DFT results

Ir5RhAl6 (Cmmm), (010) surface, 12.7 Å film by BLYP → calculated bandgap 0.00 eV
francium potassium ruthenium fluoride (Fr2KRuF6) (Fm-3m, #225), neutral Fr vacancy, 30-atom supercell, referenced to the pure elements by PBEsol → E_f 2.56 eV
MgSc2Ir intermetallic (P4/mmm, #123), (110) surface plane, 8.8 Å thick film by TM → density of states within about 0.2 eV of the Fermi energy 0.768 states/eV per atom
strontium niobium aluminum oxide (Sr3NbAl2O9) (P-3m1, #164), La atom occupying a Sr lattice site (site 2 of 2), 11.1% La-doped by PBEsol → density of states within about 0.4 eV of the Fermi energy 0.311 states/eV per atom
La2O5Te2Zr2 (101) (I4/mmm, #139), 8.1 Å thick film by r2SCAN → E_surf 0.75 J/m^2
PdAgZn2 intermetallic (Fm-3m, #225), (110) surface plane, 4.3 Å thick film by HISS → calculated bandgap 0.00 eV
Y3Sn7 intermetallic (Cmmm, #65), (100) surface plane, 8.7 Å thick film by MS0 → density of states within about 0.2 eV of the Fermi energy 0.360 states/eV per atom
IrPTe, (100)-cut slab, thickness ≈ 10 Å, indices referred to the ordered cell, Se substituted for the outermost Te by optB86b-vdW → work function Φ 5.14 eV
AsGa2InSb2 (Pm, #6), neutral In vacancy (next to 1 As and 3 Sb), calculated in a cell of 24 atoms by r2SCAN → mean outward displacement of first-shell atoms from the defect site -0.349 Å, max. displacement of host atoms 0.482 Å
Mg8Pt2Ni intermetallic (C2/m, #12), (110) surface plane, 12.8 Å thick film by r2SCAN → work function Φ 3.62 eV
PdNiSi2 (P21/m) by LDA → E_form -0.59 eV atom⁻¹
hexagonal Co2P, Zn atom occupying a Co lattice site (4-fold site), site fraction 1/18 by r2SCAN (remark: doubtful) → density of states within about 0.4 eV of the Fermi energy 0.584 states/eV per atom, near-E_F spin polarization -46.69 %, net magnetic moment of the simulation cell (spin only) 7.202 μ_B, maximum local spin moment 1.451 μ_B
yttrium telluride (Y2Te3) (Fddd, #70) by HSE06 → a-axis length 8.752 Å, cell length b 12.31 Å, unit-cell parameter c 26.11 Å, density 5.295 g/cm^3, mean nearest-neighbour (NN) spacing 3.068 Å, minimum atomic pair distance r_min 3.066 Å
Nb2Pt2S6TeSe (Cm) by LDA (remark: doubtful: it includes the strain energy of another functional's geometry) → E_form -0.69 eV atom⁻¹
copper indium oxide (CuInO3) (R3m, #160) by PBEsol → atomic volume 11.3 Å3/atom
neptunium copper germanide (NpCu2Ge2) (I4/mmm, #139), Mn atom occupying a Cu lattice site, site fraction 1/10 by PBEsol → density of states within about 0.4 eV of the Fermi energy 1.546 states/eV per atom, near-E_F spin polarization 70.82 %, net magnetic moment of the simulation cell (spin only) 21.78 μ_B, maximum local spin moment 3.598 μ_B
GeLaPd2Sb (110) (P4/nmm, #129), 4.5 Å thick film by PET-OMat-S (machine-learned potential) → E_surf 0.84 J/m^2
tin telluride (SnTe) (Pnma, #62), free-standing 2D crystal, number of layers: 3 by HSE06 → calculated lowest direct bandgap 0.969 eV [experiment: SnTe (ferroelectric distorted rock salt, 1 unit cell thick, Fm-3m): band gap = 1.5 eV (few layers, film, 0.63 nm, (001) face, 4.7 K, scanning tunneling spectroscopy)]
Ir3Zn intermetallic (Imm2, #44), (100) surface plane, 4.1 Å thick film by LDA (remark: doubtful: it includes the strain energy of another functional's geometry) → E_surf 3.52 J/m^2
LaY3AgAu (I4/mmm) by r2SCAN → density of states within about 0.4 eV of the Fermi energy 0.994 states/eV per atom, Hill shear modulus 25.17 GPa, Young's modulus (Voigt–Reuss–Hill average) 64.90 GPa, ω_max(Γ) of the simulation cell 151.2 cm^-1, mixing energy relative to LaY3Ag2 and LaY3Au2 in the P4/mmm structure -2.561 meV per atom, ν_H 0.289
WFe4Al intermetallic (F-43m, #216), neutral Al-on-Fe antisite, calculated in a cell of 24 atoms by SCAN → density of states within about 0.4 eV of the Fermi energy 0.616 states/eV per atom, near-E_F spin polarization 6.37 %, net magnetic moment of the simulation cell (spin only) 27.52 μ_B, maximum local spin moment 2.241 μ_B
Cr8Ru (I4/mmm), neutral Cr vacancy (14-fold site), 27-atom cell by r2SCAN → mean outward displacement of first-shell atoms from the defect site -0.005 Å, max. displacement of host atoms 0.027 Å
Ge4MoTaTi4Zr2 (I4mm, #107) by PET-MAD-S 1.6 (machine-learned potential) → bulk modulus 134 GPa
MgZr6Bi2 (P-62m) by SevenNet-0 (machine-learned potential) → Hill shear modulus 18.80 GPa, Young's modulus (Voigt–Reuss–Hill average) 52.85 GPa, elastic stiffness coefficient c11 126.4 GPa, elastic stiffness coefficient c12 83.43 GPa, elastic stiffness coefficient c13 84.48 GPa, elastic stiffness coefficient c33 94.27 GPa
rubidium cobalt hydride (Rb3CoH6) (Fm-3m, #225) by PBEsol → wavenumber of the lowest-lying optical phonon at the Brillouin zone centre (negative if imaginary) 81.09 cm^-1
Pb7S3Se2Te2 (P1, #1) by PBEsol → a-axis length 4.322 Å, cell length b 9.677 Å, unit-cell parameter c 10.57 Å
Cu2ZnSnS4 (I-42m), Fe substituting for Zn, 1 in 4 by r2SCAN+rVV10 → net magnetic moment of the simulation cell (spin only) 4 μ_B, maximum local spin moment 3.275 μ_B
calcium bismuth zirconium oxide (CaBi2ZrO6) (R3, #146), neutral Zr-on-Bi antisite (site 2 of 2), calculated in a cell of 30 atoms by PBEsol (remark: doubtful: differences from other cells or methods may come from unequal k-meshes, smearings or other settings) → maximum local spin moment 0.187 μ_B
sodium mercury selenide (NaHgSe) (C2/m, #12), neutral Hg vacancy, 24-atom supercell, referenced to the pure elements by PBEsol (remark: doubtful: the cell, or its vacuum, may be too small for this result) → E_f 0.91 eV
copper manganese gallium selenide (Cu2MnGaSe4) (I-42m, #121), neutral Ga-on-Mn antisite, calculated in a cell of 32 atoms by r2SCAN → density of states within about 0.4 eV of the Fermi energy 0.389 states/eV per atom, near-E_F spin polarization 45.47 %, net magnetic moment of the simulation cell (spin only) 12.04 μ_B, maximum local spin moment 4.267 μ_B
scandium copper silicide (ScCu2Si2) (I4/mmm, #139), Ti atom occupying a Sc lattice site, site fraction 1/5 by LDA (remark: doubtful: it includes the strain energy of another functional's geometry) → ΔE_sub 1.19 eV
In7P6As (R3m), S substituting for P (site 6 of 6), 16.7% S by HSE06 → calculated E_LUMO − E_HOMO 0.000 eV